We ran r2SCAN+SOC on Ge substituting for In in MgIn2SnAs4 in I-42m (1 in 10) and found that its substitution energy is 1.5 eV.

When a neutral As vacancy in MgRh6SiAs3 in P-6m2 (33-atom cell) is calculated with r2SCAN+SOC, the density of states within about 0.4 eV of the Fermi level is 0.464 states/eV per atom.

We ran r2SCAN+D4 on the (11-20) Ba2AuN surface in R3m (7.9 Å thin film) and found that its electron affinity is 1.5 eV.

We ran r2SCAN+D3(BJ) on a sheet of In4S3Se3 in Pm (2 layers) (remark: doubtful: the gap is so narrow that the bands may be crossed or inverted) and found that its theoretical band gap is 0.0 eV.

When AgNi2GaF8 in Cmmm is calculated with PBEsol+DMFT, the largest lasting moment of a d shell in the paramagnet is 1.946 μB and the largest instantaneous moment of a d shell is 1.960 μB.

We ran DFT (PBEsol) on Cs3RbF8 in Immm and found that its energy of formation is -1.8 eV per atom.

We ran hybrid DFT (HSE06) on the (001) FePt2 surface in I41/amd (17.2 Å thin film) (remark: doubtful: the cells may be in different spin or electronic states, so their differences needn't come from the stated change) and found that its net moment is 1.4 μB per atom.

When the (101) AgF2 surface in I4/mcm (11.1 Å thin film) is calculated with r2SCAN-L (remark: doubtful: it includes the strain energy of another functional's geometry), the surface energy is 0.5 J/m².

We ran DFT (r2SCAN) on SrAs2SeS3 in P1 and found that its elastic Debye temperature is 170.0 K.

When neutral interstitial N (N(i)) in Nb2MoRu in Fm-3m (simulation box of 32 atoms) is calculated with DFT-LDA, the density of states within about 0.4 eV of the Fermi level is 0.571 states/eV per atom.

We ran r2SCAN-L on a neutral C vacancy in Hf2ZnC in R-3m (28-atom cell) and found that its density of states within about 0.4 eV of the Fermi level is 0.466 states/eV per atom.

When Li2Mg2BiAs in P-4m2 is calculated with DFT (r2SCAN), the lattice constant a is 4.555 Å and the lattice constant c is 6.500 Å.

We ran v2-sregTM on ZrCoSi in P4/nmm and found that its density of states within about 0.2 eV of the Fermi level is 0.787 states/eV per atom.

We ran DFT (r2SCAN) on Th3NpO4Se4 in I4mm and found that its largest spin moment on one atom is 3.195 μB.

When the (100) MgZn2Te3 surface in I-4m2 (6.5 Å thin film) is calculated with hybrid DFT (HSE06), the ionization potential is 5.8 eV.

We ran hybrid DFT (HSE06) on a neutral In monovacancy (V(In)) (next to 1 Al, 4 In and 7 Mg) in Mg5In6Al in Immm (simulation box of 36 atoms) and found that its density of states within about 0.4 eV of the Fermi level is 0.359 states/eV per atom.

We ran AM05 on rubidium at the potassium position (next to 6 Br) in tetragonal K₅HBr₄ in I4/mmm (1 in 15) and found that its substitution energy is 0.0 eV.

We ran MS2 on neutral interstitial C (C(i)) in ThAsS in P4/nmm (vs. pure elements, 24 atoms/cell) (remark: doubtful: it includes the strain energy of another functional's geometry) and found that its defect formation energy is 2.9 eV.

We ran WC on Ba substituting for Ca in SrCaN4 in C2 (11.1% Ba) and found that its density of states within about 0.4 eV of the Fermi level is 0.459 states/eV per atom.

When the (11-20) Mg4Rh2SnGe surface in P-6m2 (6.6 Å thin film) is calculated with DFT (r2SCAN), the theoretical band gap is 0.0 eV.

We ran DFT (r2SCAN) on RhCo2Ag in P3m1 and found that its lattice constant a is 2.669 Å and its lattice constant c is 8.630 Å.

We ran EV93 on the (101) Gd2O2Te surface in I4/mmm (11.2 Å thin film) and found that its net moment is 2.8 μB per atom.

When SnGe5 in P3m1 is calculated with hybrid DFT (HSE06), the theoretical gap between filled and empty levels is 0.124 eV.

When B2 TiRu in Pm-3m is calculated with DFT (PBEsol), the volume is 14 Å³ per atom. Experiment gives TiRu (Pm-3m) a volume of 14.42 Å³/atom (diffraction).